Simulation summary

Task: estimate the DFT (PBEsol) result for Na (space group Im-3m).
Answer: bulk modulus B 8 GPa
Experiment gives Na (Im-3m) a bulk modulus of 6.8 GPa (300 K).

Q: What does DFT (PBEsol) give for MgZnSi2O6 (space group R3)?
A: The bulk modulus B is 199 GPa.

Q: What does DFT-LDA give for SiGe (space group P63/mmc)?
A: The bulk modulus B is 84 GPa.

Task: estimate the rigid-ion Morse (force field) result for MgTiO3 (magnesium titanate) (space group R3m) (remark: doubtful: the cell is unstable against strain in DFT).
Answer: bulk modulus B 140 GPa
Measurements on MgTiO3 (R-3) find a bulk modulus of 161 GPa (single crystal, high-pressure single-crystal X-ray diffraction).

Task: estimate the PET-OMat-S (machine-learned potential) result for the Co-Ni-Al compound CoNiAl2 (space group Cmmm).
Answer: bulk modulus B 163 GPa

Q: What does PET-OMAD-S (machine-learned potential) give for the rubidium vanadium niobium oxide Rb2VNbO6 (space group Fm-3m)?
A: The bulk modulus B is 177 GPa.

Q: What does PET-OMAD-S (machine-learned potential) give for In2PAs (space group Ima2)?
A: The bulk modulus B is 59 GPa.

Task: estimate the DFT (PBEsol) result for CsCl-type MgRh (space group Pm-3m).
Answer: bulk modulus B 129 GPa

Task: estimate the MACE-MPA-0 (machine-learned potential) result for the potassium scandium tin oxide KScSn2O6 (space group Amm2).
Answer: bulk modulus B 118 GPa

Task: estimate the PET-OMat-S (machine-learned potential) result for MgCuPI (space group P4/mmm) (remark: doubtful: the cell is unstable against strain in DFT).
Answer: bulk modulus B 62 GPa

Q: What does SevenNet-0+D3(BJ) (machine-learned potential) give for PbTaSbO6 (space group F-43m)?
A: The bulk modulus B is 187 GPa.

Q: What does PBE+D3(BJ) give for the hafnium tin selenide HfSnSe4 (space group P-3m1)?
A: The bulk modulus B is 35 GPa.

Q: What does DFT (PBEsol) give for rutile titanium dioxide (space group P42/mnm)?
A: The bulk modulus B is 228 GPa.
Experimentally, TiO2 (P42/mnm) has a bulk modulus of 206 GPa (rutile).

Q: What does MACE-MPA-0 (machine-learned potential) give for AuGaSeTe (space group P4/mmm)?
A: The bulk modulus B is 51 GPa.

Q: What does MACE-MPA-0 (machine-learned potential) give for the Fe-Pd compound FePd4 (space group R-3m)?
A: The bulk modulus B is 153 GPa.

Q: What does r2SCAN meta-GGA give for Ba2AlTaO6 (space group Fm-3m)?
A: The bulk modulus B is 178 GPa.

Q: What does SevenNet-l3i5 (machine-learned potential) give for ZnGe2O5 (space group Cmcm)?
A: The bulk modulus B is 166 GPa.

Task: estimate the DFT (PBE) result for CaTiO2S (space group P3m1).
Answer: bulk modulus B 112 GPa

Task: estimate the GFN1-xTB (tight binding) result for GaAl2PAs2 (space group Cm).
Answer: bulk modulus B 65 GPa

Q: What does PET-OMat-S (machine-learned potential) give for the lithium tin tungsten telluride Li2SnWTe6 (space group R3)?
A: The bulk modulus B is 14 GPa.

Q: What does MACE-MPA-0 (machine-learned potential) give for Li4Hg2SiGeO8 (space group Pm)?
A: The bulk modulus B is 72 GPa.

Q: What does SevenNet-l3i5 (machine-learned potential) give for the indium aluminum oxide InAlO3 (space group R-3c)?
A: The bulk modulus B is 171 GPa.

Task: estimate the PET-OMat-S (machine-learned potential) result for PtPdSi4 (space group R-3m).
Answer: bulk modulus B 139 GPa

Q: What does RPBE give for the hafnium molybdenum nitride HfMoN2 (space group P-3m1)?
A: The bulk modulus B is 268 GPa.

Q: What does DFT (PBE) give for LaTaO4 (lanthanum tantalate) (space group C2/c)?
A: The bulk modulus B is 118 GPa.

Task: estimate the DFT (PBE) result for the scandium gallium nitride Sc3GaN4 (space group I4/mmm).
Answer: bulk modulus B 195 GPa

Task: estimate the PET-OMat-S (machine-learned potential) result for the Rb-Au-Ga compound RbAu4Ga6 (space group P-6m2).
Answer: bulk modulus B 61 GPa

Task: estimate the PET-MAD-S 1.6 (machine-learned potential) result for the Li-Sc compound LiSc (space group Pm-3m).
Answer: bulk modulus B 55 GPa

Task: estimate the DFT (PBEsol) result for ZrGeO4 (space group Cmmm).
Answer: bulk modulus B 218 GPa
As measured, ZrGeO4 (I41/a) has a bulk modulus of 238 GPa (high-pressure angle-dispersive powder X-ray diffraction).

Task: estimate the PET-MAD-S 1.6 (machine-learned potential) result for the rubidium silver sulfide RbAgS (space group P4/nmm).
Answer: bulk modulus B 29 GPa

Q: What does PET-OMAD-S (machine-learned potential) give for L12 LuGa3?
A: The bulk modulus B is 71 GPa.

Task: estimate the PET-OMat-S (machine-learned potential) result for Nb4MoCN4 (space group R3m).
Answer: bulk modulus B 235 GPa